* CuAlSTe [Cc], +2% biaxial strain in the (001) plane: r2SCAN lattice constant a 8.161 Å, lattice constant b 8.161 Å, lattice constant c 6.769 Å, density 4.551 g/cm³, mean distance to the nearest neighbour 2.384 Å, shortest distance from Te to its first shell of neighbours 2.607 Å
* ClLi4N [R-3m, rhombohedral], (0001)-plane biaxial strain: -0.5%: PBEsol lattice constant a 3.594 Å, lattice constant c 19.67 Å, density 1.749 g/cm³, mean distance to the nearest neighbour 2.063 Å, shortest distance from N to its first shell of neighbours 1.904 Å, longest distance from N to its first shell of neighbours 2.088 Å [experiment: unstrained ClLi4N (R-3m): a = 3.662, c = 19.772 Å (powder)]